{"compound": "VFeCoZn", "space_group": "F-43m", "method": "DFT-PBEsol", "formation energy from the elements [eV atom⁻¹]": -0.18}
{"compound": "La₃YLu₂Se₃S₃", "space_group": "Cm", "method": "DFT-HSE06", "average volume per atom [A^3/atom]": 23.9}
{"compound": "Co₃Ni", "space_group": "Pm-3m", "method": "DFT-HSE06", "remark": "without LO-TO splitting", "highest-frequency Γ mode without LO–TO splitting [cm⁻¹]": 291}
{"compound": "TiTeHBr", "space_group": "R3m", "method": "r²SCAN+D3(BJ)", "directionally averaged hole effective mass (harmonic mean) [m0]": 0.949}
{"compound": "Nb3V3Al2", "space_group": "I4mm", "method": "HSE03", "bulk modulus B_0 [GPa]": 164}
{"compound": "V₂PdN", "space_group": "P6₃/mmc", "method": "PET-MAD-S 1.6 (machine-learned potential)", "frequency of the lowest Γ-point optical mode (negative values denote imaginary frequencies) [cm⁻¹]": 60.58}
{"compound": "CsRbMg2Sb2", "space_group": "P4mm", "method": "DFT-PBEsol", "frequency of the lowest Γ-point optical mode (negative values denote imaginary frequencies) [cm⁻¹]": 56.51}
{"compound": "ScAlCO", "space_group": "R-3m", "method": "RS-DDH", "theoretical direct band gap [eV]": 2.349}
{"compound": "HHgOF", "space_group": "Pnma", "method": "vdW-DF-cx", "remark": "doubtful: it includes the strain energy of another functional's geometry", "formation energy from the elements [eV atom⁻¹]": -0.99}
{"compound": "CdZn3S4", "space_group": "R3m", "method": "DFT-PBEsol", "remark": "without LO-TO splitting", "highest-frequency Γ mode without LO–TO splitting [cm⁻¹]": 341}
{"compound": "SrGa₃", "space_group": "R-3m", "method": "BEEF-vdW", "formation energy from the elements [eV atom⁻¹]": -0.35}
{"compound": "lead tungsten oxide", "space_group": "Cmcm", "method": "PET-MAD-S 1.6 (machine-learned potential)", "remark": "without LO-TO splitting", "highest-frequency Γ mode without LO–TO splitting [cm⁻¹]": 856, "lab value": "PbWO4 (scheelite, I41/a): highest zone-centre phonon 906 cm⁻¹ (300 K, Raman scattering)"}
{"compound": "GaAlAsBi", "space_group": "P3m1", "method": "DFT-PBEsol", "formation energy from the elements [eV atom⁻¹]": -0.09}
{"compound": "Y₃Hg₂Ga", "space_group": "P4/mmm", "system": "in the Y₃Au₂Ga lattice", "method": "PET-OMat-S (machine-learned potential)", "frequency of the lowest Γ-point optical mode (negative values denote imaginary frequencies) [cm⁻¹]": 56.24}
{"compound": "dolomite-type BaB₂TiO₆", "method": "DFT-HSE06", "theoretical energy gap [eV]": 4.34}
{"compound": "PbSi₄C", "space_group": "Imm2", "system": "-3.6% axial strain along [010] at fixed cross-section", "method": "DFT-r2SCAN", "remark": "doubtful: the k-mesh, or the interpolation on it, may be too coarse; without LO-TO splitting", "highest-frequency Γ mode without LO–TO splitting [cm⁻¹]": 627}
{"compound": "BeZn3Se2Te2", "space_group": "Pmm2", "system": "at 3 GPa", "method": "HISS+SOC", "theoretical direct band gap [eV]": 2.673}
{"compound": "Mg₂Be₃STe₄", "space_group": "R3m", "method": "r²SCAN+SOC", "electron band mass [m0]": 0.32}
{"compound": "W2Al", "space_group": "I4/mcm", "method": "DFT-r2SCAN", "bulk resistivity × MFP, c direction [10⁻¹⁶ Ω m²]": 8.742}
{"compound": "PdAgO2", "space_group": "Pmmm", "system": "+2% biaxial strain in the (001) plane", "method": "DFT-PBEsol", "average volume per atom [A^3/atom]": 13.7}
{"compound": "MnVCo6Si4", "space_group": "C2/m", "method": "BLYP", "theoretical energy gap [eV]": 0.00}
{"compound": "Al2GaSbAs2", "space_group": "P1", "method": "MACE-MPA-0 (machine-learned potential)", "aggregate compressional wave velocity V_P [km s⁻¹]": 4.965, "polycrystalline shear wave velocity [km s⁻¹]": 2.710, "Debye characteristic temperature from elastic data [K]": 306.1}
{"compound": "gallium(III) antimonide-I", "system": "-3% (110) biaxial strain", "method": "DFT-PBEsol", "strain energy per atom [meV/atom]": 18.07, "avg. in-plane stress (+ = tension) [GPa]": -3.462}
{"compound": "TiMo₃Si₂C₆", "space_group": "P3m1", "system": "+1.5% axial strain along [0001] at fixed cross-section", "method": "DFT-r2SCAN", "average DOS within approximately ±0.4 eV of the Fermi level [states/eV per atom]": 0.421, "strain energy per atom [meV/atom]": 3.488, "applied uniaxial stress (σ > 0 for tension) [GPa]": 5.988}
{"compound": "MgB2C2", "space_group": "Pnnm", "method": "DFT-HSE06", "theoretical direct band gap [eV]": 2.634}
{"compound": "HfZr₂C₃", "space_group": "P3m1", "method": "DFT-r2SCAN", "average volume per atom [A^3/atom]": 16.3}
{"compound": "ZrAuCl6", "space_group": "P-1", "system": "-3% biaxial strain in the (010) plane", "method": "HSE06+D3(BJ)", "average volume per atom [A^3/atom]": 23.8}
{"compound": "ScBi3Se6", "space_group": "R3m", "method": "r²SCAN+D3(BJ)", "remark": "without LO-TO splitting", "highest-frequency Γ mode without LO–TO splitting [cm⁻¹]": 257}
{"compound": "YAlSi", "space_group": "I4₁md", "method": "DFT (LDA)", "average DOS within approximately ±0.2 eV of the Fermi level [states/eV per atom]": 0.135}
{"compound": "PtNiGeSi", "space_group": "Pmm2", "system": "at 2.5 GPa", "method": "SOGGA", "average volume per atom [A^3/atom]": 13.3}
{"compound": "BiSbTi₄O₁₁", "space_group": "Cm", "method": "BEEF-vdW", "electron band mass [m0]": 1.65}
{"compound": "bismuth orthoniobate", "space_group": "I4₁/a", "method": "DFT-r2SCAN", "average volume per atom [A^3/atom]": 13.4, "lab value": "BiNbO4 (P-1): volume 13.55 Å³/atom (diffraction)"}